Computed values

* tetragonal SrAgTeF (#129): r²SCAN bulk modulus K 52 GPa
* triclinic RaTiSi₂O₇ (#2): r²SCAN E above hull 14 meV per atom, cohesive energy per atom 6.42 eV per atom, calculated density 4.84 g/cm^3, formation enthalpy with spin-orbit coupling -3.201 eV per atom
* UCo3B2 (P6/mmm): r²SCAN volume 10.6 Å3/atom; vs expt.: volume = 10.89 Å³/atom (diffraction)
* monoclinic Li₂Pb₃Cl₈ (#12): r2SCAN shifted to the HSE06 gap+SOC refractive index at 589 nm nearly parallel to a* 1.97, refractive index at 589 nm for light polarized along b 2.04, principal refractive index at 589 nm (axis inclined 5° to c) 2.05